Computed values

At the AM05 level, TaV2W3C3 (space group P3m1) (remark: doubtful: it includes the strain energy of another functional's geometry) shows a formation energy of -0.36 eV per atom.
According to PET-OMat-S (machine-learned potential), BiAsO4 (space group I41/a) (-1% biaxial strain in the (110) plane) has a volume of 13.0 Å³ per atom. As measured, unstrained BiAsO4 (I41/a) has a volume of 12.58 Å³/atom (diffraction).
At the PET-OMat-S (machine-learned potential) level, Y2TiRh3 (space group P4/mmm) (remark: without LO-TO splitting) shows a highest zone-center phonon frequency of 264 cm⁻¹.
According to MS2, CaLiZrIn (space group F-43m) (remark: doubtful: it includes the strain energy of another functional's geometry) has a formation energy of -0.04 eV per atom.
At the r²SCAN level, Sr4CdO5 (space group I4/mmm) shows a mean electron effective mass of 0.47 electron masses.
At the r²SCAN level, LaZr3 (space group P4/mmm) shows a density of 6.543 g/cm³, a mean distance to the nearest neighbour of 3.191 Å, a lattice constant a of 3.240 Å, a lattice constant c of 9.976 Å and a mean distance from the La site to its 12 nearest neighbours of 3.487 Å.
At the TASK level, AlGa2AsO7 (space group Cm) shows a calculated band gap of 5.06 eV.
According to PET-OMat-S (machine-learned potential), W5Mo (space group P4/mmm) has a volume of 16.1 Å³ per atom.
At the rVV10 level, CdSnS2 (space group Amm2) (on the lattice of PbSnS2) (remark: without LO-TO splitting) shows a highest zone-center phonon frequency of 224 cm⁻¹.
According to HSE, SrAgPtSi2 (space group I-4m2) has a density of states within about 0.2 eV of the Fermi level of 0.349 states/eV per atom, a shear modulus (Hill average) of 48.88 GPa, a Young's modulus (Hill average) of 126.4 GPa, an elastic constant C11 of 164.5 GPa, an elastic constant C12 of 52.18 GPa and an elastic constant C13 of 78.66 GPa.
According to r²SCAN, K2PtP2 (space group Cmcm) has a volume of 26.4 Å³ per atom.
According to GGA-PBEsol, MgCdSeTe (space group Cc) has a static dielectric constant of 9.3.
According to GGA-PBEsol, SrPdP (space group I41md) (-1% uniaxial strain along [100]) has a density of states within about 0.2 eV of the Fermi level of 0.421 states/eV per atom, an energy relative to the unstrained cell of 0.626 meV/atom and a uniaxial stress, positive in tension of -0.942 GPa.
At the PET-OMat-S (machine-learned potential) level, SrCaTe2 (space group R-3m) shows a volume of 35.3 Å³ per atom.
At the r²SCAN level, ZnAlAsS (space group R3m) (-3.6% biaxial strain in the (0001) plane) shows a calculated band gap of 1.76 eV.
At the GGA-PBEsol level, Hg5SSe4 (space group R3m) shows a volume of 28.1 Å³ per atom.